Simulation summary

| compound | space group | observed | theory | result |
|---|---|---|---|---|
| BeSi2P2 | I41/amd | - | r2SCAN | net magnetization 0.00 μB/atom |
| K₃Sc(BO₃)₂ | #164 | - | r2SCAN | mass per unit volume 2.79 g/cm^3; energy above the lowest-energy combination of other phases -14 meV atom⁻¹; cohesive energy per atom 5.67 eV/atom |
| LaMgNSe | #156 | - | r2SCAN | ε(0) 15.9 |
| MgHg | #221 | - | r2SCAN+rVV10 | energy width of the hyperbolic regime 0.00 eV; chroma C* 9; L* 97; CIELAB red–green component -4; b* color value (+ yellow, − blue) 8; minimum plasma energy over polarizations 9.78 eV |
| SrMg₅As₄ | #164 | - | HSE06 | calculated Eg^dir 1.95 eV |
| ZnGa₂ZrN₄ | #160 | - | r2SCAN+rVV10 | ε(0) 22.5 |
| LiBa₂NpO₆ | #87 | - | r2SCAN | formation energy -2.94 eV/atom |
| GaAsO₄ | #82 | - | r2SCAN | electronic part of the relative permittivity at the r²SCAN level 2.59 |
| RhCdZn | #123 | - | r2SCAN | net magnetization 0.00 μB/atom |
| Heusler Rh2CuSn | Fm-3m | - | PBEsol | electron-phonon-coupling-weighted log-average phonon energy 13.0 meV; λ⟨ω²⟩ 28 meV² |
| Y₂ZnN₂S | #194 | - | G₀W₀@r2SCAN | min. Eg^dir (G0W0, r2SCAN start) 3.64 eV; r2SCAN-based G0W0 direct–fundamental gap difference 0.34 eV |
| MoN | #194 | MoN (hexagonal): density 9.18 g/cm³ (theoretical (full) density) | r2SCAN | mass per unit volume 9.14 g/cm^3; cohesive energy per atom 5.71 eV/atom; Fermi-level density of states 0.34 per eV per atom |
| Cs₂CN₂HCl | #62 | - | HSE06 | calculated band gap 5.13 eV |
| Ce6LuGa | Fm-3m | - | PBEsol | mass per unit volume 9.27 g/cm^3; Fermi-level density of states 2.85 per eV per atom |
| Na2TiSe2S | C2/c | - | HSE06 | calculated band gap 1.62 eV |
| BaLu₂S₄ | #10 | - | r2SCAN, of the electrons alone, at long wavelengths | n 2.215; birefringence 0.178 |
| AgMoO₂(AsO₄) | #14 | - | r2SCAN | formation energy -1.43 eV/atom |
| alpha-LiGaO2 | R-3m | LiGaO2 (Pna21): volume 10.75 Å³/atom (diffraction) | HSE06 | atomic volume 8.8 Å³ per atom |
| YGaS₂ | #166 | - | r2SCAN+rVV10 | formation energy -1.53 eV/atom |
| Na₅AsS₄F₂ | #38 | - | r2SCAN | atomic volume 20.4 Å³ per atom |
| CaMgSi₂P₄ | #82 | - | r2SCAN | atomic volume 21.2 Å³ per atom |
| Cs₂GaReO₆ | #2 | - | r2SCAN | calculated band gap 2.93 eV |
| 12R-PbI₂ | - | PbI2 (P-3m1): electronic permittivity 6.1 (in the basal plane, infrared reflectivity) | r2SCAN | electronic part of the relative permittivity at the r²SCAN level 5.60 |
| PbS | C2/m | PbS (NaCl type, Fm-3m): band gap 0.42 eV (300 K, direct) | G0W0 with spin-orbit coupling | calculated band gap 1.02 eV |